First-principles data

According to Stillinger-Weber (force field), wurtzite HgTe has a volume of 33.7 Å³ per atom. Measurements on HgTe (F-43m) find a volume of 33.50 Å³/atom (diffraction).
According to DFT-PBE, SrPbZrTiO6 [F-43m, No. 216] (+2.4% equibiaxial strain in (001)) has a volume of 13.9 Å³ per atom.
According to MEAM (force field), Co3Fe [C2/m] (-1.2% biaxial strain in the (001) plane) has a volume of 11.2 Å³ per atom.
At the r2SCAN+D3(BJ) level, β-Li2SO4 (-1.5% uniaxial deformation along [010]) shows a volume of 11.3 Å³ per atom. Experiment gives unstrained Li2SO4 (P21/c) a volume of 11.70 Å³/atom (diffraction).
According to MACE-MPA-0 (machine-learned potential), B6AsSb5 [Cm, No. 8] has a volume of 17.8 Å³ per atom.
According to DFT-PBEsol, YScBN3 [Imm2] has a volume of 11.6 Å³ per atom.
According to SevenNet-0 (machine-learned potential), Hf5CuSn3 [P63/mcm, No. 193] (-1% equibiaxial strain in (0001)) has a volume of 20.4 Å³ per atom.
According to DFT-PBEsol, WSe3 [P6/mmm] has a volume of 31.7 Å³ per atom.
According to WC, AuAg2In [Fm-3m, No. 225] (pressure: 12 GPa) has a volume of 16.6 Å³ per atom.
At the DFT-PBEsol level, TaVTe2 [R-3m, No. 166] shows a volume of 19.2 Å³ per atom.
At the PW91 level, ZnGeN2 [Pmc21, No. 26] shows a volume of 11.7 Å³ per atom. When ZnGeN2 (Pna21) is measured, the volume is 11.40 Å³/atom (diffraction).
According to DFT-PBE, GaAl2N3 [Immm, No. 71] has a volume of 8.9 Å³ per atom.
At the MACE-MPA-0 (machine-learned potential) level, Zr5CuPb3 [P63/mcm] shows a volume of 22.3 Å³ per atom.
According to DFT-r2SCAN, Sn2Ge5Si5 [P3m1, No. 156] has a volume of 23.5 Å³ per atom.
According to MACE-MPA-0 (machine-learned potential), B2NP [P3m1, No. 156] (-0.5% uniaxial deformation along [1-100]) has a volume of 9.0 Å³ per atom.
At the PET-OMat-S (machine-learned potential) level, LiMg2 [P63/mmc, No. 194] shows a volume of 21.6 Å³ per atom.